Calculated properties

When Cd3Al2Sn3C2 [No. 187] (P = 3 GPa) is calculated with r2SCAN+D3(BJ), the density of states within about 0.2 eV of the Fermi level is 0.399 states/eV per atom.
When CdZnSe2 [No. 156] is calculated with rev-vdW-DF2, the formation energy is -0.60 eV per atom.
When a sheet of GeSnSe4 (+0.8% biaxial strain in its plane) is calculated with HSE06, the calculated band gap is 0.99 eV.
When Ni3Sb [No. 59] (uniaxial [001] strain of +1%) is calculated with PBE, the density of states within about 0.2 eV of the Fermi level is 0.772 states/eV per atom, the energy relative to the unstrained cell is 0.509 meV/atom and the uniaxial stress, positive in tension is 1.329 GPa.
When HLuO2 [No. 205] (cell parameters taken from HInO2) is calculated with PBEsol, the shear modulus (Hill average) is 78.06 GPa, the Young's modulus (Hill average) is 208.3 GPa, the elastic constant C11 is 317.9 GPa, the elastic constant C12 is 154.8 GPa and the elastic constant C44 is 75.84 GPa.
When NiAl [No. 166] is calculated with LDA, the lowest optical phonon at the zone centre (negative if imaginary) is 203.8 cm⁻¹.
When Ga3AlAs4 [No. 115] is calculated with PBE, the formation energy is -0.38 eV per atom.
When Al12As9SbP2 [No. 6] (+2.4% biaxial strain parallel to (010)) is calculated with CHGNet 0.3.0 (machine-learned potential), the volume is 23.8 Å³ per atom.
When NbAs2 [No. 12] (starting from the C2 structure) is calculated with PBE, the energy relative to the C2/m structure is 0.00 meV/atom.
We ran MACE-MPA-0 (machine-learned potential) on ScZnInO4 [R3m] and found that its lowest optical phonon at the zone centre (negative if imaginary) is 52.65 cm⁻¹.
We ran WC on PtNiRu2 [No. 12] and found that its density of states within about 0.2 eV of the Fermi level is 1.412 states/eV per atom and its mean Fermi velocity is 3.083 10⁵ m/s.
When LaFeSi [No. 129] (P = 15 GPa) is calculated with PBE, the volume is 17.1 Å³ per atom.
When Mo4Te7S [No. 8] is calculated with HSE06@PBE, the calculated band gap is 0.96 eV.
When Pb3ZrTi2O9 [No. 25] (+1% biaxial strain parallel to (010)) is calculated with vdW-DF-C09, the hole mass (harmonic mean over directions) is 0.484 m_e, the energy relative to the unstrained cell is 1.675 meV/atom and the mean in-plane stress, positive in tension is 2.035 GPa.
When WS2 [No. 194] (uniaxial [11-20] strain of -1%) is calculated with GFN1-xTB (tight binding), the lowest optical phonon at the zone centre (negative if imaginary) is 22.46 cm⁻¹.
We ran r²SCAN on BaSrTi2O6 [No. 225] and found that its volume is 12.4 Å³ per atom.
We ran PBE+D3(BJ) on SnTi3N4Cl4 [No. 35] and found that its density is 3.679 g/cm³, its mean distance to the nearest neighbour is 2.149 Å, its lattice constant a is 6.652 Å, its lattice constant b is 7.931 Å and its lattice constant c is 7.871 Å.
When WN [P63mc] (started as P63mc) is calculated with PBEsol+SOC, the calculated band gap is 0.00 eV.
In the lab, AgCrSe2 (hexagonal delafossite-type, polar R3m) shows a saturation moment per atom of 0.7 μB (single crystal, in a saturating field, pulsed-field magnetization). We ran PBEsol on AgCrSe2 [R3m] (spins alternating (10-11) planes) and found that its net magnetic moment is 0.00 μB per atom.
When LiNiGe [Pnma] is calculated with PBE, the largest spin moment on one atom is 0.000 μB.
When Rb2MnTe2 [No. 72] is calculated with r²SCAN, the largest spin moment on one atom is 4.377 μB.
We ran PBE on Cr6RuPdN2 [No. 123] and found that its density of states within about 0.2 eV of the Fermi level is 1.068 states/eV per atom, its spin polarisation near the Fermi level is 19.15 % and its largest spin moment on one atom is 2.311 μB.
When SiCO4 [Cmmm] (at 4 GPa) is calculated with PBE+D3(BJ), the lattice constant a is 5.940 Å, the lattice constant b is 6.148 Å, the lattice constant c is 2.422 Å, the density is 3.908 g/cm³, the mean distance to the nearest neighbour is 1.627 Å and the shortest distance from O to its first shell of neighbours is 1.583 Å.
When Co2PtPd [No. 47] is calculated with LDA, the density of states within about 0.2 eV of the Fermi level is 1.228 states/eV per atom, the mean Fermi velocity is 3.001 10⁵ m/s, the spin polarisation near the Fermi level is -67.24 % and the largest spin moment on one atom is 1.774 μB.